Calculations on TaNbO5 [Cmmm] with PET-OMAD-S (machine-learned potential) yield a volume of 18.8 Å³/atom. With PET-OMAD-S (machine-learned potential), we obtain for HgZnSSe [R3m] a lowest optical phonon at the zone centre (negative if imaginary) of 35.59 cm⁻¹. With PBE+D3(BJ), we obtain for Ga2SeS [P-6m2] (ε_[11-20] = -0.8%, uniaxial) a volume of 23.0 Å³/atom. Calculations on Pb2HfTaO6 [P4/mmm] with r2SCAN (remark: doubtful: it includes the strain energy of another functional's geometry) yield a formation energy of -2.53 eV/atom. With r2SCAN, we obtain for In2O (indium suboxide) [Pn-3m] a density of states within about 0.2 eV of the Fermi level of 0.469 states/eV per atom. Calculations on Pt2GeSi [Pmn21] with MACE-MPA-0 (machine-learned potential) yield a lowest optical phonon at the zone centre (negative if imaginary) of 25.15 cm⁻¹. Calculations on L10 NiFe with CHGNet 0.3.0 (machine-learned potential) yield a shear modulus (Hill average) of 28.72 GPa, a Young's modulus (Hill average) of 79.01 GPa, an elastic constant C11 of 163.2 GPa, an elastic constant C12 of 43.74 GPa, an elastic constant C13 of 103.7 GPa and an elastic constant C33 of 145.4 GPa. Calculations on Pd3In5Al [P3m1] with PBEsol yield a volume of 20.6 Å³/atom. Calculations on HfSiO4 (hafnium silicate) [Fmmm] (ε_[010] = -2.4%, uniaxial) with r2SCAN yield a longest distance from Hf to its first shell of neighbours of 1.933 Å and a mean transverse strain of 0.957 %. With rev-vdW-DF2, we obtain for AlSbSeTe2 [R3m] a formation energy of -0.34 eV/atom. Calculations on cubic niobium monocarbide with vdW-DF-cx yield a volume of 11.3 Å³/atom. As measured, NbC (Fm-3m) has a volume of 11.16 Å³/atom (diffraction). Calculations on Pb2SnTiO6 [P4mm] (ε_[100] = -3%, uniaxial) with PBE yield a calculated smallest direct gap of 2.173 eV. Calculations on SrCoOSe [Cmcm] (at the lattice parameters of BaCoOSe) with PBEsol yield a density of states within about 0.2 eV of the Fermi level of 0.545 states/eV per atom, a spin polarisation near the Fermi level of -72.18 % and a largest spin moment on one atom of 2.293 μB. With SevenNet-l3i5+D3(BJ) (machine-learned potential), we obtain for BiSb3S6 [R3m] a volume of 23.5 Å³/atom. Calculations on Mg2CdZnO4 [P3m1] (under biaxial strain of +2.4% in the (11-20) plane) with PBE yield a lowest optical phonon at the zone centre (negative if imaginary) of 53.06 cm⁻¹. With PBE+U, we obtain for Cs2MnO3 [Cmce] a volume of 23.1 Å³/atom.